First-principles data

With vdW-DF-cx, we obtain for TiO2-II (space group Pbcn) a hole effective mass mh* harmonically averaged over directions of 1.086 m_0. As measured, TiO2 (anatase, I41/amd) has a hole mass of 0.8 m_e (298 K).
With PBEsol, we obtain for GaAlNP (space group Cm) (+1.6% biaxial strain parallel to (001)) an E_strain of 4.554 meV/atom and a ⟨σ∥⟩ (tension positive) of 3.060 GPa.
Calculations on GaAlPSb (space group P3m1) with PBE yield a lattice constant a of 4.121 Å, a cell length c of 6.821 Å, a density ρ of 4.128 g/cm^3 and an average nearest-neighbor distance of 2.469 Å.
With HSE06@PBE, we obtain for Sr2HfZrO6 (space group P4/m) a theoretical bandgap of 5.28 eV.
With HSE06@PBE, we obtain for GeO2 (space group I-4m2) (-1% biaxial strain in the (100) plane) a theoretical smallest direct gap of 5.218 eV. Experiment gives unstrained GeO2 (rutile, P42/mnm) a band gap of 4.6 eV.
Calculations on MnSnF4 (space group C2/c) with r2SCAN yield a magnetic moment per atom of 0.00 μB per atom.
Calculations on CuSrLaTeO6 (space group F-43m) with HSE06 yield a theoretical bandgap of 0.00 eV.
Calculations on Rh3Co7 (space group P3m1) with r2SCAN yield a theoretical bandgap of 0.00 eV.
Calculations on Sn2FeNbO6 (space group P4/mmm) with r2SCAN (remark: doubtful: it includes the strain energy of another functional's geometry) yield an E_form of -1.79 eV/atom.
Calculations on ordered Sn0.125Ge0.125Si0.75 (space group Amm2) (uniaxial [010] strain of +0.8%) with PBE yield an E_strain of 0.592 meV/atom and an axial stress under uniaxial loading (tensile positive) of 1.047 GPa.
Calculations on R8 Sn with PBEsol yield a Debye temperature from elastic constants of 181.7 K. Experiment gives Sn (I41/amd) a Debye temperature of 200 K (calorimetric, limit T to 0 K).
With r2SCAN, we obtain for Ta3VN4O4 (space group Cm) (uniaxial [010] strain of +3%, laterally clamped) an average nearest-neighbor distance of 1.907 Å, a min. Ta–1NN distance of 1.868 Å and a longest Ta bond length in the first coordination shell of 2.294 Å.
Calculations on Hf2ZrC3 (space group P21/m) with MACE-MPA-0 (machine-learned potential) yield a configurational energy (P2/m ordering taken as zero) of -1.375 meV/atom.
Calculations on Al4Ga4Sb5As3 (space group P3m1) with PBE yield an E_form of -0.22 eV/atom.
Calculations on PbGe2Si2 (space group R3m) (at a pressure of 1 GPa) with PBE yield a cell volume per atom of 25.3 Å^3/atom.
With PBEsol, we obtain for Ge3Si11 (space group Imm2) a lattice constant a of 3.876 Å, a lattice parameter b of 3.876 Å, a cell length c of 38.31 Å, a density ρ of 3.040 g/cm^3, an average nearest-neighbor distance of 2.367 Å and a min. Ge–1NN distance of 2.387 Å.
Calculations on MgSiO3 (space group Cm) with r2SCAN yield a lattice constant a of 12.78 Å, a lattice parameter b of 2.789 Å, a cell length c of 5.833 Å, a density ρ of 3.287 g/cm^3, an average nearest-neighbor distance of 1.734 Å and a lattice parameter β (conventional cell) of 102.7 degrees. Measurements on MgSiO3 (phase not stated) find a density of 3.19 g/cm³ (monoclinic).
Calculations on stishovite (SiO2) (space group P4_2/mnm) (uniaxial [110] strain of +1.2%) with LDA yield a cell volume per atom of 7.7 Å^3/atom. In the lab, unstrained SiO2 (P42/mnm) shows a volume of 7.77 Å³/atom (300 K, diffraction).
Calculations on CdMn2O4 (space group Fddd) with PBE+U yield an E_form of -1.87 eV/atom.
With r²SCAN+rVV10, we obtain for L10-ordered MnGa a cell volume per atom of 13.4 Å^3/atom.
Calculations on a 2D sheet of Bi2S3 with SevenNet-0 (machine-learned potential) yield an average in-plane Young's modulus of the sheet of 46.21 N/m.
With PET-MAD-S 1.6+D3(BJ) (machine-learned potential), we obtain for Be4I5Br3 (space group P1) (at 0.5 GPa) a cell volume per atom of 30.2 Å^3/atom.
With PBEsol, we obtain for LiZr2S4 (space group C2/m) (-2.4% biaxial strain parallel to (100)) a cell volume per atom of 18.9 Å^3/atom.
Calculations on In7GaTeSe7 (space group P3m1) with PET-MAD-S 1.6+D3(BJ) (machine-learned potential) yield a cell volume per atom of 29.3 Å^3/atom.
With LDA, we obtain for YScB2N4 (space group P2/m) a cell volume per atom of 9.6 Å^3/atom.
Calculations on ordered Ga0.5Al0.5As (space group P3m1) with SevenNet-l3i5 (machine-learned potential) yield a cell volume per atom of 23.7 Å^3/atom.
With PBE+D3, we obtain for tetragonal K2SnBr6 (space group P4/mnc) (+1.2% biaxial strain parallel to (001)) an E_strain of 0.399 meV/atom and a ⟨σ∥⟩ (tension positive) of 0.179 GPa.
With AM05, we obtain for ordered HgS0.5Te0.5 (space group P4/mmm) (at a pressure of 3 GPa) an electronic DOS in a window of about ±0.2 eV centered on the Fermi energy of 0.404 states/eV per atom, a Fermi velocity averaged over the Fermi surface of 6.908 10⁵ m/s and an enthalpy difference with respect to the P4/nmm structure of 33.62 meV/atom.
Calculations on Ti2HfCN2 (space group C2/c) with BLYP yield an electronic DOS in a window of about ±0.4 eV centered on the Fermi energy of 0.339 states/eV per atom.
Calculations on WCrAl10 (space group P312) with LDA yield a cell volume per atom of 14.4 Å^3/atom.
Calculations on WC-type WN ([11-20]–[0001] shear strain: +5.4%) with PBEsol yield an average nearest-neighbor distance of 2.137 Å, a min. N–1NN distance of 2.137 Å and a longest N bond length in the first coordination shell of 2.239 Å.
Calculations on Ba2TiSnO6 (space group P4/mmm) (-1% biaxial strain parallel to (001)) with PET-OMAD-S (machine-learned potential) yield an E_strain of 2.708 meV/atom and a ⟨σ∥⟩ (tension positive) of -3.337 GPa.